NbN (space group I41md); PBEsol; elastic modulus C33: 653.9 GPa; elastic modulus C44: 227.1 GPa; νH: 0.204; isotropic aggregate VP: 8.980 km s⁻¹; speed of sound (shear waves, polycrystal): 5.475 km s⁻¹; elastic Debye temperature θD: 818.2 K [experimental value: NbN (hexagonal epsilon-NbN, P63/mmc): Poisson's ratio = 0.272 (ceramic, 300 K, ultrasonic interferometry), longitudinal speed of sound = 8.77 km/s (ceramic, 300 K, ultrasonic interferometry), transverse speed of sound = 4.91 km/s (ceramic, 300 K, ultrasonic interferometry); NbN (phase not stated): Debye temperature = 309 K]
delafossite CuInO2 (space group R-3m); PBEsol; elastic modulus C33: 337.9 GPa; elastic modulus C44: 17.99 GPa; νH: 0.374; isotropic aggregate VP: 5.362 km s⁻¹; speed of sound (shear waves, polycrystal): 2.406 km s⁻¹; elastic Debye temperature θD: 338.1 K